Formula & Symmetry & System & Functional & Remark & Result & experiment \\
\hline
α-Zr & P63/mmc & (11-20) surface, 6.5 Å film & DFT-r2SCAN & - & work function 3.02 eV & Zr (P63/mmc): work function = 4.05 eV (photoelectric measurement) \\
platinum silicide Pt2Si3 & P63/mmc & (0001) surface plane, slab thickness = 6.1 Å & rSCAN & - & calculated bandgap 0.00 eV & - \\
wolframite nickel tungstate & - & - & DFT-r2SCAN & - & magnetic moment per atom 0.33 μ_B/atom & - \\
magnesium zinc selenide MgZnSe2 & - & thin (11-20)-oriented layer, approximately 8 Å thick, {110} in cubic notation & DFT-PBEsol & - & ionisation energy 5.99 eV & - \\
TaNbAsP & Imm2 & - & DFT-PBE & doubtful & mean Fermi velocity ⟨vF⟩ 3.284 10⁵ m/s & - \\
CrMo3C2N2 & P-6m2 & neutral C vacancy, 32-atom cell, from the pure elements & PET-OMat-S (machine-learned potential) & - & defect formation enthalpy ΔHf 1.48 eV & - \\
InSb3Te6 & - & freestanding sheet & DFT-r2SCAN & doubtful & electron affinity 4.57 eV & - \\
OsSe2 & Pa-3 & (001) surface, 11.9 Å film & PW91 & - & ionisation energy 4.80 eV & - \\